| Compound | Symmetry | System | Method | Remark | Result | experimental value |
|---|---|---|---|---|---|---|
| tetragonal EuCo4As3 | P4/mmm | - | MS-PBEl | - | near-Fermi-level density of states (DOS, window half-width ≈ 0.2 eV) 0.550 states/eV per atom; spin polarization around the Fermi energy 25.45 %; highest spin magnetic moment among all atomic sites 6.541 μB | - |
| HgAl2O4 | P-42m | - | r2SCAN meta-GGA | - | polycrystalline shear modulus in the Voigt-Reuss-Hill approximation 37.42 GPa; modulus of elasticity (Hill average) 101.0 GPa; second-order elastic constant C11 140.7 GPa; second-order elastic constant C12 109.5 GPa; second-order elastic constant C13 81.99 GPa | - |
| A15 V3Si | Pm-3n | - | vdW-DF2 | - | mean atomic volume 13.6 Å^3/atom | volume 13.24 Å³/atom (diffraction) |
| monoclinic La2Zn2Cu | C2/m | - | HISS | - | near-Fermi-level density of states (DOS, window half-width ≈ 0.2 eV) 0.561 states/eV per atom | - |
| tetragonal Sc3Cu2Li | P4/mmm | fixed Sc3Cu2Zn cell | r2SCAN meta-GGA | - | bulk elastic modulus 74 GPa | - |
| NbMnFe | Imma | +2% uniaxial strain along [100] | DFT (PBEsol) | - | mean atomic volume 12.6 Å^3/atom | - |
| cubic Mn3Ni | Pm-3n | - | PET-OMat-S (machine-learned potential) | - | mean atomic volume 10.8 Å^3/atom | - |
| tetragonal La2Rh4FeAs3 | P-4m2 | - | DFT (PBEsol) | - | bulk elastic modulus 154 GPa | - |
| rhombohedral Co3Zn4 | R-3m | - | DFT (PBEsol) | doubtful: the cells may differ in a second way, such as a distortion that only some of them made, so their differences needn't come from the stated change | mean atomic volume 12.0 Å^3/atom | - |
| orthorhombic CN | Pnnm | - | HSE06 hybrid DFT | - | calculated energy gap 5.37 eV | - |
| trigonal Sn7SiC4 | P3m1 | - | DFT (PBEsol) | - | ΔEf 0.63 eV atom⁻¹ | - |
| tetragonal silver bismuth telluride | P4/mmm | - | MS0 | - | ΔEf -0.04 eV atom⁻¹ | - |